Calculated properties

Crystal	Symmetry	Case	Theory	Result	experimental value
Ge6SiC	P3m1, trigonal	+1.5% biaxial strain parallel to (0001)	r2SCAN	calculated bandgap energy 0.00 eV	-
TiPdAl	P-62m	-	MACE-MPA-0 (machine-learned potential)	elastic stiffness constant C44 61.12 GPa; ν_VRH 0.334; longitudinal sound velocity v_l (polycrystalline) 5.520 km s⁻¹; polycrystalline shear wave velocity 2.757 km s⁻¹; Debye temperature Θ_D from the average sound velocity 367.0 K	-
Ti3Se2S4	C2/m, monoclinic	1 GPa	r²SCAN+D3(BJ)	length of lattice vector a 5.945 Å; cell parameter along the b axis 10.29 Å; c 5.739 Å; mass per unit volume 4.064 g/cm^3; average nearest-neighbour interatomic distance 2.430 Å; shortest Se nearest-neighbour distance 2.525 Å	-
CV2	P-3m1, trigonal	ε_[0001] = +3%, uniaxial	r2SCAN	softest optical mode frequency at q = 0 (negative if unstable) 213.1 cm⁻¹	-
RhSi (rhodium monosilicide)	P2_1/c, monoclinic	-	HSE12s	volume per atom 12.8 Å3/atom	volume 13.04 Å³/atom (diffraction)
Ti3NbC4	Cmmm, orthorhombic	-	GFN1-xTB (tight binding)	volume per atom 9.3 Å3/atom	-
wurtzite carborundum	-	+1.6% biaxial strain parallel to (11-20)	r2SCAN	calculated minimum direct energy gap 4.447 eV	unstrained SiC (cubic, F-43m): smallest direct gap 6.0 eV (300 K)
Pt2PdFe	P4/mmm, tetragonal	under uniaxial strain of +1.5% in the [110] direction, other dimensions fixed	PBEsol+DMFT	largest long-lived d-shell local moment in the paramagnetic state 2.955 μ_B; max. instantaneous d moment 3.083 μ_B	-